Computed values

formula	symmetry	case	functional	E_f [eV per atom]	experiment
TbTe	Fm-3m	-	r²SCAN	-1.5	formation enthalpy = -340 kJ/mol (powder, 298 K, EMF of concentration cells)
BaLa4Y5	P-3m1	-	PBE	0.0	-
cubic Laves phase CaNi2	-	-	r²SCAN	-0.1	-
spinel MgRh2O4	-	-	r²SCAN+rVV10	-1.5	-
YAu	Cmcm	treated as non-magnetic	r²SCAN+rVV10	-0.9	-
Ca2MgTeO6	R-3	-	r²SCAN	-2.5	-
perovskite-type LuRh3B	-	-	PBE	-0.8	-
PbGe3O6	P-3	-	HSE06+D3	-1.5	-
RbCoO2	I-42d	-	r²SCAN+U	-1.4	-
WMo2Fe2P5	P-6m2	-	r²SCAN	-0.5	-
USn3	Pm-3m	-	r²SCAN	-0.3	formation enthalpy = -0.25 eV/atom (298 K)
Fe3CdAlB3	Pmmn	-	r²SCAN	-0.2	-